First-principles data

[AM05] Ag-Y-Zn compound AgYZn₄ (P6/mmm, hexagonal): mean atomic volume = 17.1 Å3/atom
[r²SCAN+D3(BJ)] 2H-tungsten(IV) sulfide: mean atomic volume = 18.0 Å3/atom [lab value: volume = 17.68 Å³/atom (diffraction)]
[PBEsol] BaSr₂ZnSi₂O₈ (P-3m1, trigonal): mean atomic volume = 13.0 Å3/atom
[LDA] Zn2ScSn (P4/mmm): mean atomic volume = 17.2 Å3/atom
[SevenNet-0 (machine-learned potential)] zirconium orthogermanate (ZrGeO₄) (Cmmm, orthorhombic), +0.8% biaxial strain in the (010) plane: mean atomic volume = 11.7 Å3/atom [lab value: unstrained ZrGeO4 (I41/a): volume = 10.41 Å³/atom (diffraction)]
[LDA] rubidium thallium tantalum selenide Rb₂TlTaSe₄ (I-42m, tetragonal): mean atomic volume = 30.9 Å3/atom
[MACE-MPA-0+D3(BJ) (machine-learned potential)] 1T-platinum disulphide: mean atomic volume = 18.3 Å3/atom [lab value: volume = 18.26 Å³/atom (diffraction)]
[PET-OMAD-S+D3(BJ) (machine-learned potential)] rutile GeO2 (P42/mnm), +2.4% uniaxial strain along [110]: mean atomic volume = 9.5 Å3/atom [lab value: unstrained GeO2 (P42/mnm): volume = 9.20 Å³/atom (diffraction)]
[MACE-MPA-0+D3(BJ) (machine-learned potential)] InGa5B2Sb8 (R3m): mean atomic volume = 26.6 Å3/atom
[MACE-MPA-0 (machine-learned potential)] Ca₂AlAsO₆ (Fm-3m, cubic): mean atomic volume = 10.5 Å3/atom
[WC] rubidium cadmium fluoride Rb₂CdF₆ (Fm-3m, cubic): mean atomic volume = 18.2 Å3/atom
[r2SCAN] Ga4NAs3 (Amm2): mean atomic volume = 19.6 Å3/atom
[PBEsol] NaLuAs2O7 (C2): mean atomic volume = 14.0 Å3/atom
[PBEsol] barium carbide Ba₂C (P4/nmm, tetragonal): mean atomic volume = 45.0 Å3/atom
[HSE06] tetragonal barium dioxide, +0.75% uniaxial strain along [110]: mean atomic volume = 16.6 Å3/atom [lab value: unstrained BaO2 (I4/mmm): volume = 16.52 Å³/atom (diffraction)]
[LAK] Ti-Rh compound TiRh₄ (I4/mmm, tetragonal): mean atomic volume = 15.0 Å3/atom
[r²SCAN+D3(BJ)] α-carbon monoxide (P2₁3, cubic), at 1 GPa: mean atomic volume = 17.6 Å3/atom
[r2SCAN] Sc-Zr-Ga compound ScZrGa₄ (F-43m, cubic): mean atomic volume = 17.1 Å3/atom
[r2SCAN] lanthanum yttrium oxide La₃YO (Pm-3m, cubic), at 2 GPa: mean atomic volume = 27.0 Å3/atom
[r²SCAN+D3(BJ)] InAl6N7 (R3m): mean atomic volume = 11.0 Å3/atom
[PET-OMAD-S (machine-learned potential)] HP3-silicon(IV) sulfide: mean atomic volume = 21.8 Å3/atom [lab value: volume = 21.34 Å³/atom (diffraction)]
[r2SCAN] Ca-Mn-Sn compound CaMnSn (P4/nmm, tetragonal): mean atomic volume = 25.1 Å3/atom [lab value: volume = 25.13 Å³/atom (diffraction)]
[SCAN+rVV10] zirconium nickel silicide ZrNiSi₄ (R-3m, rhombohedral): mean atomic volume = 15.4 Å3/atom
[LDA] thallium selenide Tl₂Se₅ (I4/m, tetragonal): mean atomic volume = 26.4 Å3/atom
[PET-OMat-S (machine-learned potential)] AgCuCdSnSeS₃ (P1, triclinic): mean atomic volume = 24.2 Å3/atom
[revTPSS] Y-Au compound YAu₅ (P-62m, hexagonal): mean atomic volume = 18.5 Å3/atom
[r2SCAN] GeSe₂O₆ (P2₁/c, monoclinic), -1% biaxial strain in the (100) plane: mean atomic volume = 13.9 Å3/atom
[PBEsol] Cs2Pd2PtSe4 (Fmmm), +1.5% biaxial strain in the (010) plane: mean atomic volume = 28.9 Å3/atom
[PBEsol] In2Ga3Sb5 (I-4m2): mean atomic volume = 30.9 Å3/atom
[HSE06] YScCSe (P6₃mc, hexagonal): mean atomic volume = 18.2 Å3/atom
[PBEsol] La₂C₂N₄ClF (Pm, monoclinic): mean atomic volume = 14.9 Å3/atom
[WC] Ta-Rh-Ru-Cu compound TaRhRuCu (F-43m, cubic): mean atomic volume = 14.1 Å3/atom